{"formula": "Sc4Se3Te3", "sg": "C2", "xc": "MS2", "average volume per atom [Å3/atom]": 27.0}
{"formula": "K₂PdF₄ (potassium tetrafluoropalladate(II))", "sg": "I4/mmm", "xc": "r2SCAN", "DOS near E_F (about ±0.2 eV) [states/eV per atom]": 0.221}
{"formula": "HfZrSiGeTe₈", "case": "2D form, +2% uniaxial strain along the shortest lattice vector, other dimensions fixed", "xc": "HSE06@PBE", "calculated E_g (direct) [eV]": 1.349}
{"formula": "Mn₃NiCu₂Al₆", "sg": "P2/m", "xc": "PBE", "formation energy from the elements [eV atom⁻¹]": -0.33}
{"formula": "YGaN2", "sg": "I41/amd", "xc": "r2SCAN", "calculated E_g (direct) [eV]": 2.094}
{"formula": "NbMoS₄", "case": "2D form, in the NbMoSe₄ lattice", "xc": "RPBE", "DOS near E_F (about ±0.2 eV) [states/eV per atom]": 0.432}
{"formula": "Al2CS", "sg": "R3m", "case": "-1% uniaxial strain along [11-20]", "xc": "PBE", "elastic strain energy [meV/atom]": 0.974, "uniaxial stress (tension positive) [GPa]": -1.994}
{"formula": "MgZnO₂", "sg": "Cm", "xc": "PBEsol", "average volume per atom [Å3/atom]": 11.8}
{"formula": "Ga₂BSbAs₂", "sg": "P3m1", "xc": "PBEsol", "remark": "without LO-TO splitting", "highest phonon wavenumber at q = 0 (without LO–TO splitting) [1/cm]": 603}
{"formula": "B20 nickel monosilicide", "measured": "NiSi (Pnma): volume = 12.09 Å³/atom (diffraction)", "xc": "PBEsol", "average volume per atom [Å3/atom]": 11.2}
{"formula": "GeSi3O8", "sg": "C2/m", "xc": "PBE+D3", "direction-averaged hole mass m_h (harmonic mean) [m_0]": 1.282}
{"formula": "ZrSi₂ (zirconium disilicide)", "sg": "I4/mmm", "measured": "ZrSi2 (Cmcm): volume = 16.79 Å³/atom (diffraction)", "xc": "PET-OMat-S (machine-learned potential)", "average volume per atom [Å3/atom]": 16.5}
{"formula": "Ca₂Sn₂Se₃Te₃", "sg": "Cm", "xc": "PBE", "calculated bandgap energy [eV]": 0.00}
{"formula": "SnSi₄C₃Ge₂", "sg": "P3m1", "xc": "MACE-MPA-0 (machine-learned potential)", "average volume per atom [Å3/atom]": 14.9}
{"formula": "W2TeS6O3", "sg": "Cmmm", "xc": "PBEsol", "calculated bandgap energy [eV]": 0.00}
{"formula": "Pt₈GeSi₇", "sg": "Pm", "case": "+3% shear deformation between [100] and [001]", "xc": "PBEsol", "mean nearest-neighbour distance [Å]": 2.423, "shortest bond length from Ge to its first coordination sphere [Å]": 2.460, "longest Ge bond length in the first coordination shell [Å]": 2.898}
{"formula": "GdOsB₄", "sg": "Pbam", "xc": "PBE+U", "maximum atom-resolved spin moment [μB]": 6.860}
{"formula": "Ir₂NiAgAl₄", "sg": "Cmmm", "xc": "LDA", "formation energy from the elements [eV atom⁻¹]": -0.65}
{"formula": "TiNb₃O₈", "sg": "Immm", "xc": "PBEsol", "formation energy from the elements [eV atom⁻¹]": -2.77}
{"formula": "YLuTa₂O₈", "sg": "C2", "xc": "r2SCAN", "direction-averaged hole mass m_h (harmonic mean) [m_0]": 1.847}
{"formula": "Si4GeC3", "sg": "Cm", "case": "+1.5% uniaxial strain along [010], other dimensions held", "xc": "revPBE", "DOS near E_F (about ±0.2 eV) [states/eV per atom]": 0.109}
{"formula": "WSeTe", "sg": "P6₃mc", "case": "(0001) plane strained biaxially by -1.5%", "xc": "PBE+D3(BJ)", "remark": "without LO-TO splitting", "highest phonon wavenumber at q = 0 (without LO–TO splitting) [1/cm]": 283}
{"formula": "TbN", "sg": "Fm-3m", "case": "+1.6% uniaxial strain along [111]", "measured": "unstrained TbN (Fm-3m): saturation moment per atom = 3.15 μB (0 K)", "xc": "WC", "magnetization M [μ_B/atom]": 3.10}
{"formula": "NiAl (nickel monoaluminide)", "sg": "C2/m", "case": "(010) plane strained biaxially by +2%", "xc": "LDA", "elastic strain energy [meV/atom]": 8.236, "half-trace of the in-plane stress tensor (compression negative) [GPa]": 5.425}
{"formula": "Li₂VNbO₆", "sg": "R3̄", "xc": "SevenNet-l3i5 (machine-learned potential)", "average volume per atom [Å3/atom]": 10.3}
{"formula": "NbN", "sg": "Fm-3m", "measured": "volume = 10.57 Å³/atom (diffraction)", "xc": "PBEsol", "average volume per atom [Å3/atom]": 10.5}
{"formula": "Cs2CdSeSO6", "sg": "R3m", "case": "at 4.5 GPa", "xc": "LDA", "calculated E_g (direct) [eV]": 3.577}
{"formula": "VTi₃Si₄", "sg": "Pmmm", "case": "(001) plane strained biaxially by +1%", "xc": "r2SCAN", "DOS near E_F (about ±0.2 eV) [states/eV per atom]": 0.597, "elastic strain energy [meV/atom]": 1.557, "half-trace of the in-plane stress tensor (compression negative) [GPa]": 1.695}
{"formula": "elemental bismuth-IV", "measured": "Bi (R-3m): volume = 35.39 Å³/atom (diffraction)", "xc": "PET-OMAD-S (machine-learned potential)", "average volume per atom [Å3/atom]": 30.8}
{"formula": "B2 cobalt monoaluminide", "sg": "Pm3̄m", "measured": "Young's modulus = 300 GPa", "xc": "PBEsol", "DOS near E_F (about ±0.2 eV) [states/eV per atom]": 0.406, "Hill-averaged shear modulus G_H [GPa]": 118.9, "Young's modulus E in the Hill approximation [GPa]": 296.3, "elastic stiffness constant C11 [GPa]": 303.9, "elastic stiffness constant C12 [GPa]": 139.6, "elastic stiffness constant C44 [GPa]": 152.4}
{"formula": "Ru2Ge3", "sg": "I4/mmm", "xc": "r2SCAN", "remark": "doubtful: it includes the strain energy of another functional's geometry", "formation energy from the elements [eV atom⁻¹]": 0.00}
{"formula": "manganese aluminium boride MAB phase", "measured": "a = 2.921, b = 11.071, c = 2.897 Å (single crystal, 296 K, single-crystal X-ray diffraction, on the paper's own axes)", "xc": "PBE", "density ρ [g cm⁻³]": 5.807, "mean nearest-neighbour distance [Å]": 2.007, "unit cell dimension a [Å]": 2.893, "b [Å]": 11.07, "c lattice constant [Å]": 2.830, "average nearest-neighbor distance at the 6-coordinate Mn site [Å]": 2.146}